Computed values

Compound, Symmetry, System, Functional, Volume [Å3/atom], lab value
chalcopyrite AgAlSe2, #122, -, r²SCAN, 25, volume = 23.83 Å³/atom (diffraction)
AuxPt1−xAl2 (x = 0.762), #225, random mixed crystal, r²SCAN, 18, -
MoSe1.273Te0.727, R3m, random alloy, r2SCAN+rVV10, 23, -
tetragonal MoO(PO4), #85, -, r2SCAN+U+rVV10, 11, "MoO(PO4) (Cc): volume = 12.23 Å³/atom (300 K, diffraction)"
CaNi0.5Fe0.5Si2O6, C2/c, random alloy, r2SCAN+U, 11, -
monoclinic NiCo2Se4, -, -, r²SCAN, 17, -
hexagonal Nb3VSe6, #182, -, r²SCAN, 20, -
Sr3WO6, Cc, -, r²SCAN, 14, -